Calculated properties

BiAs(11$\bar{2}$0) surface in R3m, #160, 16.7-Å-thick slab by PET-OMat-S (machine-learned potential) -> surface energy 0.4 J m⁻²
MgGa$_2$P$_2$ in P6$_3$/mmc, #194, Y$_{Mg}$ defect, 25% Y substitution by DFT-PBE -> a 3.789 Å, c-axis length 16.18 Å, ⟨d$_{NN}$⟩ (dopant site, 6-fold coordination) 2.851 Å, per-atom volume change ΔV/V$_0$ 2.163 %
Fe$_3$Co$_2$Ni in P4/mmm, #123, Cu$_{Ni}$ defect, 1 in every 4 substituted by revTPSS (remark: doubtful: it includes the strain energy of another functional's geometry) -> substitutional energy 0.4 eV
MgCdZnO$_3$ in Cm, #8 by SevenNet-0 (machine-learned potential) -> incompressibility 112 GPa
monoclinic HfO$_2$ in P2$_1$/c, #14, Si$_{Hf}$ defect, 1 in every 8 substituted by HSE06@PBE -> computed widest DOS gap near the Fermi level E$_F$ 5.990 eV, computed energy gap between occupied and unoccupied states 5.990 eV [experimental value: undoped HfO2 (monoclinic, P21/c): band gap 5.7 eV]
Ba4S3O in Pm-3m by MACE-MPA-0 (machine-learned potential) -> arithmetic mean of the Voigt and Reuss shear moduli 25.86 GPa, E$_{VRH}$ 64.84 GPa, maximum zone-centre phonon frequency ω$_{max}$ of the modelled cell 183.1 cm^-1, ν$_{VRH}$ 0.254, polycrystalline P-wave velocity 4.216 km s⁻¹, aggregate shear-wave velocity V$_S$ 2.422 km s⁻¹
KHgAs in P6$_3$/mmc, #194, In$_{Hg}$ defect, 1 in every 8 substituted by DFT-PBEsol -> substitutional energy 0.4 eV
C54 TiSi$_2$, neutral V$_{Si}$ defect, biaxially strained by +2.4% in the (001) plane, cell of 36 atoms by DFT-PBE -> electronic DOS in a window of about ±0.4 eV centered on the Fermi energy 0.461 states/eV per atom
NdOI in P4/nmm, #129, ultrathin sheet, 1L nanosheet by LDA (VWN) -> magnetic moment per atom 1.0 μB per atom
Zn2PBr in P3m1, sheet, 4 layers by DFT-HSE06 (remark: doubtful) -> VBM depth below vacuum 4.3 eV
Li$_2$ZrF$_6$(10$\bar{1}$0) surface in P$\bar{3}$1m, #162, 12.9-Å-thick slab by DFT-PBEsol -> nearest-neighbor distance averaged over all atoms 1.971 Å, film thickness (nucleus to nucleus) 11.49 Å, smallest interatomic separation 1.873 Å
double perovskite Cs2AgInBr6 in Fm-3m by SevenNet-l3i5 (machine-learned potential) -> formation energy from the elements -1.3 eV per atom
Ga2Al3AsSb4 in Imm2 by DFT (LDA) (remark: doubtful: it includes the strain energy of another functional's geometry) -> formation energy from the elements -0.2 eV per atom
HfSSe in P3m1, #156, ultrathin sheet, 3 monolayers by PBE+D3(BJ) -> VBM depth below vacuum 5.7 eV
ZrTa2Nb3N6 in Cm by AM05 -> electronic DOS in a window of about ±0.4 eV centered on the Fermi energy 0.273 states/eV per atom
WGeSi in Cm, (010) surface, 6.9 Å film by DFT-PBEsol -> electronic DOS in a window of about ±0.2 eV centered on the Fermi energy 0.682 states/eV per atom
MgSnN2 in P-6m2, O substituting for N (next to 3 Mg and 2 Sn), 1 in 16 by DFT-PBE -> substitutional energy -3.8 eV
Ge2N2O in Cmc21 by SevenNet-l3i5 (machine-learned potential) -> volume per atom 14 Å³ per atom [experimental value: volume 13.68 Å³/atom (diffraction)]
Ti$_6$InAlC$_2$ in P4/mmm, #123, Si$_{Al}$ defect, 1 in every 4 substituted by DFT-r2SCAN -> electronic DOS in a window of about ±0.4 eV centered on the Fermi energy 0.652 states/eV per atom
SiO$_2$(010) surface in Cc, #9, 8.8-Å-thick slab by PBE0@PBE -> VBM depth below vacuum 8.4 eV [experimental value: SiO2 (amorphous): ionisation energy 9.4 eV]
SnGe2Si9 in Cm by rev-vdW-DF2 (remark: doubtful: it includes the strain energy of another functional's geometry) -> formation energy from the elements 0.1 eV per atom
HgI2-type ZnCl$_2$, Sb$_{Zn}$ defect, 1 in every 8 substituted by HSE06@PBE -> computed widest DOS gap near the Fermi level E$_F$ 2.034 eV, computed energy gap between occupied and unoccupied states 1.632 eV, total magnetization of the cell 1 μB, largest local spin magnetic moment μ$_{spin}$ 0.332 μB
ordered Al$_{0.25}$In$_{0.25}$Ga$_{0.5}$P in No. 121 by DFT-PBEsol -> a 5.548 Å, c-axis length 11.13 Å
CuGaS2 in Cm, I substituting for S (next to 3 Cu and 1 Ga), under -1% of biaxial strain in the (10-10) plane, 1 in 16 by DFT-r2SCAN -> electronic DOS in a window of about ±0.4 eV centered on the Fermi energy 0.143 states/eV per atom
MgZn$_3$O$_4$(010) surface in Cm, #8, 8.1-Å-thick slab by HSE06@PBE -> computed electronic band gap 3.5 eV [experimental value: MgZn3O4 (alloy, P63mc): band gap 3.83 eV (film, optical absorption)]
β-InSe, ultrathin sheet, 2 monolayers by DFT (LDA) -> E$_{vac}$ − E$_{CBM}$ 4.8 eV [experimental value: InSe (layered, R3m): electron affinity 4.45 eV (few layers)]
AlB$_2$N$_3$(100) surface in I$\bar{4}$m2, #119, 4.1-Å-thick slab by PBEsol+D3 -> E$_{vac}$ − E$_{CBM}$ 5.3 eV
AuTlSe$_2$(100) surface in I$\bar{4}$m2, #119, 3.7-Å-thick slab by DFT (LDA) (remark: doubtful: it includes the strain energy of another functional's geometry) -> surface energy 0.3 J m⁻²
Fe$_2$Co$_2$PdPtMnNi in R3m, #160 by DFT-PBEsol (remark: doubtful: it includes the strain energy of another functional's geometry) -> mixing enthalpy with respect to R3m Fe$_2$Co$_2$PdPtNi$_2$ and R3m Fe$_2$Co$_2$PdPtMn$_2$ 12.68 meV atom⁻¹
ZrSnS2Se2 in P2/m, sheet, 1 layer by DFT (LDA) -> cleavage energy 0.2 J m⁻²
CuPt-ordered In$_2$SbAs by PET-MAD-S 1.6 (machine-learned potential) -> formation energy from the elements -0.3 eV per atom
ZrV$_2$O$_6$H$_2$ in P$\bar{3}$m1, #164, ultrathin sheet, 2 monolayers by DFT-PBEsol -> E$_{vac}$ − E$_{CBM}$ 5.2 eV